Computed values

With r2SCAN, we obtain for the point defect Ga_Si in 3R-calcium disilicide (space group R-3m, rhombohedral) (1 in 32) an electronic density of states near the Fermi level (within about 0.4 eV) of 0.142 states/eV per atom.

With MACE-MPA-0 (machine-learned potential), we obtain for the point defect Zr_Hf (site 1 of 2) in ordered HfGe0.5Si0.5O4 (space group I-4, tetragonal) (1 in 4) a substitution energy E_sub of 0.53 eV.

With r2SCAN+D3(BJ), we obtain for a nanosheet of ordered InSe0.5S0.5 (space group R3m, rhombohedral) (1 layer) (remark: doubtful: it includes the strain energy of another functional's geometry) an E_form of -0.64 eV/atom.

Calculations on zinc-blende CdS (space group F-43m) with PET-OMat-S (machine-learned potential) yield a bulk elastic modulus of 53 GPa. As measured, CdS (wurtzite, P63mc) has a bulk modulus of 62 GPa (298 K).

With PBE, we obtain for a (11-20)-oriented ordered InP0.5As0.5 surface (space group R3m, rhombohedral) (4.3 Å film) a CBM depth below vacuum of 3.57 eV.

Calculations on the (0 0 1) surface of sodium antimonite (NaSbO2) (space group C2/c, monoclinic) (6.6 Å film) with MACE-MPA-0 (machine-learned potential) yield a surface energy γ of 0.42 J m-2.

Calculations on a neutral B-on-As antisite in cristobalite-type BAsO4 (space group I-4) (30-atom cell) with r2SCAN yield a mean outward displacement of first-shell atoms from the defect site of -0.258 angstrom and a max. displacement of host atoms of 0.321 angstrom.

Calculations on the (0 1 0) surface of Co-Ag-Cu compound Co2AgCu (space group Cm, monoclinic) (6.5 Å film) with PBEsol yield an E_vac − EF of 4.51 eV.

With PBEsol, we obtain for SnGeSi (space group P3m1, trigonal) a unit-cell parameter a of 4.144 angstrom and a unit-cell edge length c of 20.57 angstrom.

With PBEsol, we obtain for the (10-10) surface of ScHf2C3 (scandium hafnium carbide) (space group P-3m1, trigonal) (8.5 Å film) an E_vac − EF of 3.86 eV.

Calculations on a nanosheet of α-germanium monoselenide (space group Pnma, orthorhombic) (1 layer) with PBEsol yield a CBM depth below vacuum of 3.49 eV. When GeSe (Pnma) is measured, the electron affinity is 4.27 eV (ionisation energy less the band gap).

Calculations on ordered ThAs0.25P0.75 (space group Im-3m, cubic) with PBEsol yield a bulk elastic modulus of 113 GPa.

Calculations on a (11-20)-oriented ordered ZnS0.5Se0.5 surface (space group R3m, rhombohedral) (5.8 Å film) with HSE06@PBE yield a CBM depth below vacuum of 3.40 eV.

With EAM (force field), we obtain for the (001) surface of NiAl5 (space group P2/m) (6.5 Å film) a surface energy γ of 1.02 J m-2.

With PBE, we obtain for the point defect V_Ru^{0} in Ru-Co-Al compound Ru2CoAl3 (space group Cmmm, orthorhombic) (24-atom cell, from the pure elements) (remark: doubtful: it includes the strain energy of another functional's geometry) an E_f of 1.44 eV.

Calculations on Ni2GaAs (space group Pmn21) with PBE yield an E_form of -0.34 eV/atom.